Simulation summary

- Mo3Ag (P2/m), +3% uniaxial strain along [100], other dimensions held: RPBE density of states within about 0.2 eV of the Fermi level 0.798 states/eV per atom, energy relative to the unstrained cell 12.22 meV/atom, uniaxial stress, positive in tension 7.689 GPa
- ordered Mg0.5Zn0.5F2 (Cmmm), +3% shear strain between [010] and [001]: GW (G0W0 from PBE) calculated smallest direct gap 8.844 eV
- W2Mo2Te5SSe2 (Cm), +2.4% biaxial strain in the (100) plane: SCAN calculated smallest direct gap 0.787 eV
- Pd4Se (P-421c), +1% biaxial strain in the (001) plane, other dimensions held: LAK calculated band gap 0.00 eV [lab value: unstrained Pd4Se (P-421c): band gap 0 eV (a metal, no gap)]
- rock-salt NaF (Fm-3m): PBEsol volume 12.5 Å³/atom [lab value: volume 12.49 Å³/atom (341 K, diffraction)]
- AlBN2 (Pmmn), at 2 GPa: rev-vdW-DF2 (remark: without LO-TO splitting) highest zone-center phonon 1225 cm-1
- RuMoCN (P63mc): r2SCAN calculated band gap 0.00 eV
- ordered Co2Si0.75Ge0.25 (Pm), no spin: r2SCAN (remark: doubtful: it includes the strain energy of another functional's geometry) energy relative to the ferromagnetic start 74.81 meV per Co atom
- Rb3PBr6 (Fm-3m), at 1 GPa: r2SCAN calculated smallest direct gap 2.774 eV
- ordered Mg0.5Zn0.5O (Cm): rigid-ion Morse (force field) volume 11.8 Å³/atom
- HfVSn2S8 (C2/m), on the lattice of TiVSn2S8: HSE06 largest spin moment on one atom 0.964 μB
- Cs3Bi (Fm-3m), at 2 GPa: LDA lattice constant a 8.616 Å, density 6.312 g/cm³, mean distance to the nearest neighbour 3.731 Å, mean distance from the Bi site to its 8 nearest neighbours 3.731 Å [lab value: Cs3Bi (phase not stated) at ambient pressure: density 5 g/cm³ (X-ray density)]
- AuCu3-type ScIn3 (Pm-3m): PBE shear modulus (Hill average) 21.57 GPa, Young's modulus (Hill average) 57.35 GPa, elastic constant C11 86.46 GPa, elastic constant C12 40.67 GPa, elastic constant C44 20.73 GPa, Poisson's ratio (Hill average) 0.329
- hawleyite (CdS): PBE shear modulus (Hill average) 17.46 GPa, Young's modulus (Hill average) 47.27 GPa, elastic constant C11 66.97 GPa, elastic constant C12 47.39 GPa, elastic constant C44 25.70 GPa [lab value: CdS (P63mc): Young's modulus 45 GPa; CdS (hexagonal, P63mc): shear modulus 15 GPa (293 K, polycrystal average from single-crystal data)]
- L12 Au3Ni, at 6 GPa: PET-OMat-S (machine-learned potential) lowest optical phonon at the zone centre (negative if imaginary) 89.18 cm⁻¹
- NbWN2Br2 (Cm): PBE+D3(BJ) density 7.873 g/cm³, mean distance to the nearest neighbour 2.235 Å, lattice constant a 11.54 Å, lattice constant b 3.148 Å, lattice constant c 5.454 Å, β of the conventional cell 98.50 °
- CrMn2Te3 (C2/m): PBEsol formation energy -0.01 eV/atom
- ordered CdSe0.5Te0.5 (R3m): PBE0 calculated smallest direct gap 1.521 eV
- MoWS3Se (P3m1): TPSS (remark: doubtful: it includes the strain energy of another functional's geometry) formation energy -0.77 eV/atom
- LaRh5 (P6/mmm): LDA density of states within about 0.2 eV of the Fermi level 1.225 states/eV per atom
- Co (I4/mmm): LDA volume 10.2 Å³/atom [lab value: Co (Fm-3m): volume 11.17 Å³/atom (diffraction)]
- ordered InSe0.5S0.5 (P-6m2), +2% biaxial strain in the (0001) plane: PET-MAD-S 1.6+D3(BJ) (machine-learned potential) energy relative to the unstrained cell 5.925 meV/atom, mean in-plane stress, positive in tension 1.633 GPa
- rutile MoO2 (P42/mnm), started as rutile: PBEsol (remark: doubtful) density of states within about 0.2 eV of the Fermi level 0.394 states/eV per atom, spin polarisation near the Fermi level 45.04 %
- InGa3Al2P6 (P-4m2): PBEsol (remark: without LO-TO splitting) highest zone-center phonon 457 cm-1